[optB86b-vdW] Ti2AlC MAX phase (space group P63/mmc): density of states N(E) averaged over approximately E_F ± 0.4 eV = 0.405 states/eV per atom
[HSEsol] Ag₇Al (space group I4/mmm, #139), (100) facet, 8.1 Å film (remark: doubtful: it includes the strain energy of another functional's geometry): E_surf = 1.12 J/m^2
[HSE06] Fe2Al (space group I41/amd): density of states N(E) averaged over approximately E_F ± 0.4 eV = 0.342 states/eV per atom, degree of spin polarisation around E_F = -23.49 %, maximum local spin moment = 2.966 μB
[HSE06] Hf₂Co₂In, thin (100)-oriented layer, about 7 Å thick (on the ordered crystal's own axes), with Mn for the outermost Co: density of states N(E) averaged over approximately E_F ± 0.2 eV = 0.429 states/eV per atom, degree of spin polarisation around E_F = 37.00 %, maximum local spin moment = 4.231 μB
[EAM (force field)] MgZr₄Cu (space group P4/mmm, #123): atomic volume = 20.5 Å³ per atom
[WC] Ta₃W₂Mo₃P₈ (space group Pm, #6), neutral P monovacancy (VP) (site 8 of 8), 32-atom cell: density of states N(E) averaged over approximately E_F ± 0.4 eV = 0.465 states/eV per atom
[HISS] RhZnSn (space group F4̄3m, #216): density of states N(E) averaged over approximately E_F ± 0.2 eV = 0.390 states/eV per atom, mean Fermi speed = 11.03 10⁵ m/s
[LDA] ZrPS (space group P4/nmm, #129), (100) facet, 8.9 Å film (remark: doubtful: it includes the strain energy of another functional's geometry): E_surf = 1.41 J/m^2
[PBEsol] Sc₁₀In₃Te₃ (space group P6̄2m, #189), Al dopant on an In site (AlIn), 1 in 6: density of states N(E) averaged over approximately E_F ± 0.4 eV = 0.857 states/eV per atom
[HSE06] SrY₂O₄ (strontium yttrium oxide) (space group Fd3̄m, #227), Lu dopant on an Y site (LuY), 1 in 8: computed width of the largest electronic gap close to E_F = 5.223 eV, computed HOMO-LUMO gap = 5.223 eV [lab value: undoped SrY2O4 (Pnma): band gap = 6.1 eV (vacuum-ultraviolet reflectance)]
[WC] CuAuSn (space group F4̄3m, #216), neutral Sn monovacancy (VSn), 24-atom cell (remark: doubtful): density of states N(E) averaged over approximately E_F ± 0.4 eV = 0.377 states/eV per atom
[PBEsol] Mg₈Au₃Bi₂ (space group Cmmm, #65): atomic volume = 22.8 Å³ per atom
[r2SCAN] HfZr₂N₂O₃ (space group Cm, #8), neutral antisite Zr on the Hf sublattice (ZrHf) (next to 3 N and 3 O), 32-atom cell: computed width of the largest electronic gap close to E_F = 3.289 eV, computed HOMO-LUMO gap = 3.289 eV
[HSE06] Sc2IrCo (space group Fm-3m), (110) surface, 4.4 Å film: computed band gap E_g = 0.00 eV
[r2SCAN] KRhF₆ (space group R3̄, #148), (112̄0) facet, 3.7 Å film: E_surf = 0.12 J/m^2
[HSE06+D3] ZrS₃ (zirconium trisulfide) (space group P2₁/m, #11), 2D form, 2 layers: cleaving energy = 0.26 J/m^2
[PBEsol] Ta₄B₇P (space group Pmm2, #25), middle pair: density of states N(E) averaged over approximately E_F ± 0.4 eV = 0.359 states/eV per atom
[PBEsol] W₂RuPt (space group I4/mmm, #139): bulk modulus B = 334 GPa
[PBEsol] Hf2Au3 (space group P4/nmm), (100) surface, 8.8 Å film: density of states N(E) averaged over approximately E_F ± 0.2 eV = 0.578 states/eV per atom
[r2SCAN+rVV10] ZrCoNiSn (space group F4̄3m, #216), Pd dopant on a Co site (PdCo), 1 in 8 (remark: doubtful: the cells may be in different spin or electronic states, so their differences needn't come from the stated change): density of states N(E) averaged over approximately E_F ± 0.4 eV = 0.528 states/eV per atom
[PBEsol+DMFT] IrRhZnGa (space group F4̄3m, #216), (110) facet, 4.2 Å film: max. long-lived d moment (PM state) = 0.154 μB, largest instantaneous d-shell moment m_inst = 1.151 μB, quasiparticle mass renormalisation = 1.117
[HSE06] LaRh₂Cu₄ (space group I4/mmm, #139), neutral La monovacancy (VLa), 28-atom cell, from the pure elements (remark: doubtful: it includes the strain energy of another functional's geometry): formation enthalpy = 3.02 eV
[r2SCAN] PtCu₃Zn (space group C2/m, #12), (100) facet, 8.2 Å film: average distance from each atom to its closest neighbor = 2.513 Å, extent of the slab's atomic coordinates along the surface normal = 7.122 Å, minimum nearest-neighbour distance = 2.457 Å
[r2SCAN] Co₇Cu (space group Fm3̄m, #225), neutral Cu monovacancy (VCu), 32-atom cell, Cu-rich: formation enthalpy = 1.23 eV